According to an estimate of Ce³⁺'s light (r²SCAN+U ΔSCF and a learned potential's force constants, scaled to measurement), Gd3NCl6 (space group P-1, No. 2) has an estimated photon energy of 5d → 4f emission from trivalent cerium of 2.72 eV.

According to r2SCAN, a (110)-oriented La2Bi surface (space group I4/mmm, No. 139) has a specific surface energy of 0.77 J/m2.

According to r²SCAN+rVV10, a (213)-oriented stannic selenide surface (space group I4/mcm, No. 140) has a vacuum work function of 4.93 eV. Experimentally, SnSe2 (1T (CdI2-type), P-3m1) has a work function of 5.35 eV (film, (001) face, UPS).

According to r2SCAN, a (111)-oriented HgPb26 surface (space group Fm-3m, No. 225) has a specific surface energy of 0.29 J/m2.

At the HSE06+D3 level, magnesium hexafluoroarsenate (space group P-4m2, No. 115) shows a magnetic moment per atom of 0.00 μ_B/atom.

According to r²SCANh, Ba4SrSn11O16 (space group Pm, No. 6) has a calculated energy gap of 2.80 eV.

At the r2SCAN level, a (110)-oriented Zn2SnSiP4 surface (space group I-4, No. 82) shows a specific surface energy of 0.89 J/m2.

At the r2SCAN level, a (2-1-12)-oriented KTiIO6 surface (space group P312, No. 149) shows a specific surface energy of 0.55 J/m2.